Formula; Space group; Case; Functional; Result; observed
ordered Cd0.5Zn0.5S; Pna2_1; -; hybrid DFT (HSE06); V/N 22.6 A^3/atom; -
Zr7B3; P2_1/m; -; DFT (r2SCAN); E_f -0.44 eV atom⁻¹; -
ZrB3; R-3m; -; DFT (r2SCAN); "ρ_calc 5.54 g/cm^3; energy relative to the most stable decomposition products 346 meV/atom; cohesive energy (E_coh) 6.52 eV atom⁻¹; density of states at the Fermi level 0.13 per eV per atom"; -
Mn3Si; Pm-3m; double counting: fixed, kelvin: 600; r2SCAN+DMFT at 600 K with a fixed double counting, paramagnetic; "DMFT bandgap E_g in the PM phase 0.0 eV; largest DMFT instantaneous on-site magnetic moment (z component) 2.58 μB"; Mn3Si (Fm-3m): band gap 0 eV (a metal, no gap)
PtWSe3; P21/c; -; r2SCAN+rVV10; V/N 21.5 A^3/atom; -
Sn3CoSc5; P6_3/mcm; -; DFT (r2SCAN); "ρ_calc 5.49 g/cm^3; energy relative to the most stable decomposition products 40 meV/atom; cohesive energy (E_coh) 4.48 eV atom⁻¹; density of states at the Fermi level 0.48 per eV per atom"; -
1T-CrS2; -; (0001) face; r2SCAN+rVV10; surface energy 0.29 J m-2; -
Ni4SrSi; Pnma; -; DFT (r2SCAN); E_f -0.23 eV atom⁻¹; -